We ran r²SCAN+rVV10 on 1T-ZrSe2 (P-3m1) and found that its pressure coefficient dω/dp of the highest optical phonon is 3.2 cm-1/GPa, its −∂ln ν/∂ln V for the topmost phonon mode is 0.37, its minimum phonon Gruneisen parameter with a low-frequency cutoff of 50 cm-1 is 0.37 and its incompressibility is 29 GPa.
We ran r2SCAN on ThPdIn (P-62m) and found that its pressure coefficient dω/dp of the highest optical phonon is 3.6 cm-1/GPa, its −∂ln ν/∂ln V for the topmost phonon mode is 2.15, its minimum phonon Gruneisen parameter with a low-frequency cutoff of 50 cm-1 is 1.4 and its incompressibility is 105 GPa.
When Sc5Rh4Si10 (P4/mbm) is calculated with r2SCAN, the pressure coefficient dω/dp of the highest optical phonon is 7.0 cm-1/GPa, the −∂ln ν/∂ln V for the topmost phonon mode is 1.97, the minimum phonon Gruneisen parameter with a low-frequency cutoff of 50 cm-1 is -1.1 and the incompressibility is 139 GPa.
We ran r2SCAN on Fe3Ge2 (R-3m) and found that its pressure coefficient dω/dp of the highest optical phonon is 5.2 cm-1/GPa, its −∂ln ν/∂ln V for the topmost phonon mode is 2.00, its minimum phonon Gruneisen parameter with a low-frequency cutoff of 50 cm-1 is 0.47 and its incompressibility is 122 GPa.
We ran r2SCAN on PdAu15 (P-6m2) and found that its pressure coefficient dω/dp of the highest optical phonon is 2.4 cm-1/GPa, its −∂ln ν/∂ln V for the topmost phonon mode is 2.40, its minimum phonon Gruneisen parameter with a low-frequency cutoff of 50 cm-1 is 1.6 and its incompressibility is 150 GPa.
When Mg5CdO6 (C2/m) is calculated with r2SCAN, the pressure coefficient dω/dp of the highest optical phonon is 4.8 cm-1/GPa, the −∂ln ν/∂ln V for the topmost phonon mode is 1.30, the minimum phonon Gruneisen parameter with a low-frequency cutoff of 50 cm-1 is 1.1 and the incompressibility is 161 GPa.
When D011 nickel trialuminide is calculated with r2SCAN, the pressure coefficient dω/dp of the highest optical phonon is 5.4 cm-1/GPa, the −∂ln ν/∂ln V for the topmost phonon mode is 1.61, the minimum phonon Gruneisen parameter with a low-frequency cutoff of 50 cm-1 is 0.8 and the incompressibility is 125 GPa.
When φ-AgIn2 is calculated with r2SCAN, the pressure coefficient dω/dp of the highest optical phonon is 7.1 cm-1/GPa, the −∂ln ν/∂ln V for the topmost phonon mode is 2.58, the minimum phonon Gruneisen parameter with a low-frequency cutoff of 50 cm-1 is 2.2 and the incompressibility is 62 GPa.
Experiment gives Se (P3121) a bulk modulus of 9.1 GPa (hexagonal, 298 K). When trigonal Se (P3121) is calculated with r²SCAN+rVV10, the pressure coefficient dω/dp of the highest optical phonon is -10.8 cm-1/GPa, the −∂ln ν/∂ln V for the topmost phonon mode is -0.71, the minimum phonon Gruneisen parameter with a low-frequency cutoff of 50 cm-1 is -0.71 and the incompressibility is 15 GPa.
We ran r²SCAN+U on BaNiO2 (Cmcm) and found that its pressure coefficient dω/dp of the highest optical phonon is 4.1 cm-1/GPa, its −∂ln ν/∂ln V for the topmost phonon mode is 0.58, its minimum phonon Gruneisen parameter with a low-frequency cutoff of 50 cm-1 is -0.09 and its incompressibility is 84 GPa.
As measured, Ti3AlC (Pm-3m) has a bulk modulus of 140.4 GPa (powder). We ran r2SCAN on perovskite Ti3AlC and found that its pressure coefficient dω/dp of the highest optical phonon is 6.6 cm-1/GPa, its −∂ln ν/∂ln V for the topmost phonon mode is 1.55, its minimum phonon Gruneisen parameter with a low-frequency cutoff of 50 cm-1 is 1.12 and its incompressibility is 162 GPa.
We ran r²SCAN+rVV10 on ReCl3 (rhenium(III) chloride) (R-3m) and found that its pressure coefficient dω/dp of the highest optical phonon is 1.8 cm-1/GPa, its −∂ln ν/∂ln V for the topmost phonon mode is 0.06, its minimum phonon Gruneisen parameter with a low-frequency cutoff of 50 cm-1 is -0.1 and its incompressibility is 12 GPa.
When MnGe (P213) is measured, the bulk modulus is 106 GPa (cubic B20, powder, neutron diffraction under pressure). When B20-type manganese monogermanide is calculated with r2SCAN, the pressure coefficient dω/dp of the highest optical phonon is 6.1 cm-1/GPa, the −∂ln ν/∂ln V for the topmost phonon mode is 1.75, the minimum phonon Gruneisen parameter with a low-frequency cutoff of 50 cm-1 is 1.75 and the incompressibility is 77 GPa.
We ran r²SCAN+rVV10 on Eu2PI (R-3m) and found that its pressure coefficient dω/dp of the highest optical phonon is 6.0 cm-1/GPa, its −∂ln ν/∂ln V for the topmost phonon mode is 0.93, its minimum phonon Gruneisen parameter with a low-frequency cutoff of 50 cm-1 is 0.9 and its incompressibility is 35 GPa.
We ran r2SCAN on BiIrS (P213) and found that its pressure coefficient dω/dp of the highest optical phonon is 3.1 cm-1/GPa, its −∂ln ν/∂ln V for the topmost phonon mode is 1.31, its minimum phonon Gruneisen parameter with a low-frequency cutoff of 50 cm-1 is 0.8 and its incompressibility is 137 GPa.
We ran r2SCAN on ordered Mg0.75Zn0.25S (P-43m) and found that its pressure coefficient dω/dp of the highest optical phonon is 7.1 cm-1/GPa, its −∂ln ν/∂ln V for the topmost phonon mode is 1.31, its minimum phonon Gruneisen parameter with a low-frequency cutoff of 50 cm-1 is -1.3 and its incompressibility is 64 GPa.